K3Na2In4I9 (I4/mmm, tetragonal), hydrogen interstitial by the study of a defect (r2SCAN+rVV10, against HSE06's band edges) → defect formation energy at mid-gap under the most favorable growth conditions 1.44 eV
Pd9Zn9Si2 (P2/m, monoclinic) by r²SCAN → enthalpy of formation -0.48 eV per atom
Ni10Co5OsTe32 (C2/m, monoclinic) by r²SCAN → shear elastic modulus 17 GPa, Young's modulus E 45 GPa
CaLa2NiO6 (P21/c, monoclinic) by r²SCAN → enthalpy of formation -2.82 eV per atom
CsTa7Ru8Ge2As4Te2 (R-3m) by r2SCAN+rVV10 → bulk modulus 128 GPa
LiCuAl (P3m1), (11-20) surface by r²SCAN → WF 3.78 eV
TiWO5 (C2) by r2SCAN+U → shear elastic modulus 77 GPa, Young's modulus E 197 GPa
SrCa(CO3)2(10-17) surface (R-3, rhombohedral) by r²SCAN → surface energy σ 0.60 J m⁻²
MgPt2O4(OH)2 (P63/m, hexagonal) by r²SCAN → magnetic moment per atom 0.00 μ_B/atom
SrNb2O6 (Pbcn, orthorhombic) by HSE → static k value 17.3 [measured: SrNb2O6 (P21/c): static permittivity 20.1 (ceramic, at microwave frequency)]
SrS2 (Pa-3, cubic) by r2SCAN+rVV10 → theoretical density 3.01 g/cm3, energy above the convex hull of competing phases 98 meV/atom, E_coh per atom 4.26 eV per atom
InVO2(001) surface (C2/m, monoclinic) by PET-MAD, on structures that it relaxed and DFT didn't (remark: on (001), nearest to In) → dissociative adsorption barrier of gas-phase H2O (MLIP, on MLIP-relaxed structures) 1.40 eV, ΔE‡(H2O* dissociation, MLIP//MLIP) 1.68 eV, H2O dissociation TS energy from a machine-learning potential on structures it optimized 1.40 eV
TbCuS2 (P21/c) by r2SCAN+rVV10 → theoretical density 6.47 g/cm3, energy above the convex hull of competing phases -26 meV/atom
Ca2Mg7As3P3 (P31m, trigonal) by r²SCAN → enthalpy of formation -1.01 eV per atom
CoPt2Zn (I4/mmm, tetragonal) by r²SCAN → theoretical density 15.41 g/cm3, energy above the convex hull of competing phases 28 meV/atom, E_coh per atom 4.75 eV per atom, N(EF) 0.39 per eV per atom
KCuSnTe2(001) surface (Pnma, orthorhombic) by r2SCAN+rVV10 → surface energy σ 0.26 J m⁻²
MgNi2(BO3)2 (Pnnm, orthorhombic), neutral missing oxygen atom by r2SCAN+U → net magnetic moment of the vacancy supercell relative to the pristine supercell 2 μ_B
In17N12 (R3m, rhombohedral) by a learned potential, on slabs that it relaxed and DFT didn't → weighted surface energy ⟨γ⟩ from the Wulff construction (slabs optimised with an ML potential, not with DFT) 0.84 J m⁻², fractional contribution of the dominant facet family to the Wulff surface area, using MLFF-relaxed rather than DFT-relaxed slabs 58 %, flatness of the Wulff polyhedron based on surface slabs relaxed only with a machine-learned force field 2.55, equilibrium morphology elongation (slabs optimised with an ML potential, not with DFT) 1, Wulff shape sphericity (MLIP-relaxed slabs, no DFT relaxation) 0.77
Ge3Ta4O16 (I-43m, cubic), ion: H, by: interstitial, directions: 3 by r2SCAN (on a learned potential's structures, which DFT didn't relax again where its forces were small, with any size correction from that potential's own relaxations) → hydrogen interstitial migration energy for three-dimensional diffusion 0.51 eV
BaVO3 (P1, triclinic) by r2SCAN+U → calculated minimum direct band gap 0.80 eV
H6Si2C2O3 (P321, trigonal) by HSE06+D3 → average volume per atom 12.5 Å^3/atom
Ti2TaAu2C2 (R-3m, rhombohedral) by r²SCAN → average volume per atom 13.7 Å^3/atom
V2Fe2RuTe (I4/mmm, tetragonal) by r2SCANh → average volume per atom 17.9 Å^3/atom
YNiGa2 (Cmcm, orthorhombic) by r²SCAN → average volume per atom 17.1 Å^3/atom [measured: volume 17.18 Å³/atom (diffraction)]
LaDyO3 (Pnma) by a learned potential, on slabs that it relaxed and DFT didn't → weighted surface energy ⟨γ⟩ from the Wulff construction (slabs optimised with an ML potential, not with DFT) 1.26 J m⁻², fractional contribution of the dominant facet family to the Wulff surface area, using MLFF-relaxed rather than DFT-relaxed slabs 53 %, flatness of the Wulff polyhedron based on surface slabs relaxed only with a machine-learned force field 1.03, equilibrium morphology elongation (slabs optimised with an ML potential, not with DFT) 1.01, Wulff shape sphericity (MLIP-relaxed slabs, no DFT relaxation) 0.94
Mg9Zn2As4Te5(103) surface (I-4m2, tetragonal) by r2SCAN+rVV10 → surface energy σ 0.57 J m⁻²
La5Si2IF (C2/c, monoclinic) by r²SCAN → maximum magnetic moment on an individual atom 0.19 μ_B, μ0M 0.00 T, spin polarization ratio at the Fermi energy (absolute value) 0.00 %, energy by which FM order is favored over the best competing order -10 meV per magnetic atom
Ti12Ga5C6Te (P-6m2, hexagonal) by GGA-PBEsol → bulk modulus 150 GPa
CsSnCl3(101) surface (Pnma, orthorhombic) by r2SCAN+rVV10 → surface energy σ 0.17 J m⁻²
RuZn6 (Fm-3m) by r²SCAN → bulk modulus 121 GPa
Ti3PtAuC2 (P2/m) by revTPSS → enthalpy of formation -0.78 eV per atom
Ca2PbSnSi2O10 (P21, monoclinic), neutral missing oxygen atom, O-rich by r²SCAN → E_f 2.39 eV